Calculated properties

Q: What does AM05 give for HgMgSeTe (R3m, No. 160)?
A: The computed smallest direct gap is 0.252 eV.

Task: estimate the LAK result for SnPb3 (Fm-3m, No. 225).
Answer: computed band gap 0.00 eV

Q: What does PET-MAD-S 1.6 (machine-learned potential) give for CsO (Immm, No. 71) (under 2 GPa pressure)?
A: The volume is 24.6 Å³ per atom.
In the lab, CsO (Immm) at ambient pressure shows a volume of 26.11 Å³/atom (diffraction).

Q: What does PET-MAD-S 1.6 (machine-learned potential) give for HfZrGe2S8 (P422, No. 89) (remark: without LO-TO splitting)?
A: The top optical phonon is 405 cm⁻¹.

Q: What does GW (G0W0@PBE) give for rutile TiO2?
A: The computed smallest direct gap is 3.179 eV.
As measured, it has a smallest direct gap of 3.2 eV (rutile).

Task: estimate the rev-vdW-DF2 result for AgMgAuSn (F-43m, No. 216).
Answer: computed band gap 0.00 eV

Q: What does GGA-PBE give for Zr2TiSiO8 (Cmmm, No. 65)?
A: The energy of formation is -2.97 eV per atom.

Q: What does HSE03 give for AgP2 (P2_1/c, No. 14)?
A: The computed band gap is 1.12 eV.

Task: estimate the MACE-MPA-0 (machine-learned potential) result for HgZnTe2 (P6_3mc, No. 186).
Answer: lowest optical phonon at the zone centre (negative if imaginary) 22.00 cm⁻¹

Q: What does HSEsol give for a sheet of SnGeSSe (biaxial in-plane strain ε = +2%)?
A: The computed smallest direct gap is 1.698 eV.

Q: What does GGA-PBEsol give for grattarolaite (Fe3PO7) (R3m, No. 160) (remark: not the ground state)?
A: The net moment is 1.36 μB per atom.

Task: estimate the GGA-PBE result for NiAg (R-3m, No. 166).
Answer: mean Fermi velocity 3.231 10⁵ m/s and largest spin moment on one atom 0.260 μB

Q: What does RPBE give for NbO2 (P4_2/mnm, No. 136) (in the unit cell of VO2)?
A: The density of states within about 0.2 eV of the Fermi level is 0.523 states/eV per atom.

Task: estimate the GGA-PBE result for κ-Al2O3 ((010)-plane biaxial strain: -2.4%).
Answer: volume 9.0 Å³ per atom
When unstrained Al2O3 (Pna21) is measured, the volume is 8.97 Å³/atom (diffraction).

Q: What does GGA-PBE give for Mn2PBr (R-3m, No. 166) (in the unit cell of Mn2PCl)?
A: The net moment is 0.00 μB per atom.

Q: What does LDA give for CuSnO2 (P4/nmm)?
A: The density of states within about 0.2 eV of the Fermi level is 0.363 states/eV per atom.

Q: What does PBE+D3(BJ) give for ScVTe4 (P-6m2, No. 187)?
A: The net moment is 0.16 μB per atom.

Q: What does LDA give for AlB3Sb4 (C2/m, No. 12)?
A: The density of states within about 0.4 eV of the Fermi level is 0.238 states/eV per atom.

Task: estimate the GGA-PBE result for Mn3Co3Sn2 (Amm2, No. 38) ((001)-plane biaxial strain: -3%).
Answer: net moment 1.26 μB per atom

Task: estimate the GGA-PBEsol result for CsTlCl3 (Fm-3m).
Answer: hole mass (harmonic mean over directions) 0.568 m_e

Q: What does PW91 give for Cd6S5Se (P3m1)?
A: The volume is 26.2 Å³ per atom.

Q: What does GGA-PBE give for low cristobalite (SiO2) ((001)-plane biaxial strain: +1.2%)?
A: The volume is 15.8 Å³ per atom.
In the lab, unstrained SiO2 (P41212) shows a volume of 14.27 Å³/atom (296 K, diffraction).

Task: estimate the GGA-PBEsol result for cotunnite-type CaH2.
Answer: energy of formation -0.62 eV per atom
In the lab, CaH2 (Pnma) shows a formation enthalpy of -189 kJ/mol, or -0.653 eV/atom (298.15 K).

Task: estimate the PBE0@PBE result for AlBP2 (R3m).
Answer: computed smallest direct gap 2.943 eV